DFT results

Compound	Symmetry	Method	Remark	Result	experiment
spinel Sn3N4	Fd-3m	r2SCAN+rVV10	-	elastic constant C33 287 GPa; elastic constant C44 142 GPa; elastic constant C66 142 GPa	-
CsSbS2	P21/c	LAK	-	formation energy -0.9 eV/atom	-
α-CsCl	Pm-3m	HSE06+D3	-	formation energy -2.3 eV/atom	formation enthalpy -443.04 kJ/mol (298 K)
double perovskite strontium aluminum niobate	-	r2SCAN0	-	calculated band gap 5.7 eV	-
orthorhombic indium(III) telluride (In2Te3)	Imm2, orthorhombic	MACE-MPA-0 (a learned potential that was trained on PBE), at its own relaxed structure and not DFT's	-	formation energy -0.3 eV/atom	In2Te3 (F-43m): formation enthalpy -47 kcal/mol (298 K)
Ta3N5	Cmcm	revPBE+D3	-	highest phonon at Γ with LO-TO splitting 947 cm⁻¹	-
monoclinic potassium tungstate (K2WO4)	C2/m, monoclinic	revPBE+D3	-	lattice constant a 12.479 Å; lattice constant b 6.166 Å; lattice constant c 7.606 Å; cell angle β 115.61 degrees	a = 12.39, b = 6.105, c = 7.56 Å (crystal structure determination, on the paper's own axes)
orthorhombic lithium borohydride (LiBH4)	Pnma, orthorhombic	GGA-PBEsol	-	volume 8 Å³/atom	-
hexagonal Nd3Ga3Ge2O10S3	P-62c, hexagonal	GGA-PBE	4f levels left out	calculated band gap 3.0 eV	-
rutile iron(II) fluoride	P4_2/mnm, tetragonal	HSE06+D3	D3 may have made this false	isotropic shear modulus 35.3 GPa; isotropic Young's modulus 95.6 GPa; isotropic Poisson's ratio 0.354; elastic constant C11 126 GPa; elastic constant C12 98.2 GPa; elastic constant C13 91.1 GPa	C11 121.1 GPa (298 K), C12 92.75 GPa (298 K), C13 93.04 GPa (1.5 K)
hexagonal Co2Al5	P6_3/mmc, hexagonal	BEEF-vdW	-	longitudinal speed of sound 7.45 km/s; transverse speed of sound 4.42 km/s; Debye temperature 606 K	Debye temperature 601 K (single crystal, calorimetric, relaxation calorimetry)
hexagonal Sc5Sn3	P6_3/mcm, hexagonal	LAK	-	formation energy -0.6 eV/atom	-
permingeatite (Cu3SbSe4)	-	PBE0	-	volume 23 Å³/atom	volume 22.59 Å³/atom (diffraction)
carobbiite (potassium fluoride)	-	SCAN	-	TO phonon at Γ 199 cm⁻¹	zone-centre TO phonon 190 cm⁻¹ (cubic)
tetragonal InPS4	I-4, tetragonal	LDA	-	lattice constant a 5.514 Å; lattice constant c 8.915 Å	a = 5.59 Å (tetragonal)
cotunnite-type SnCl2	Pnma	HSE06+D3	-	lattice constant a 7.735 Å; lattice constant b 4.331 Å; lattice constant c 9.193 Å	a = 7.793, b = 4.43, c = 9.207 Å (diffraction, on the paper's own axes)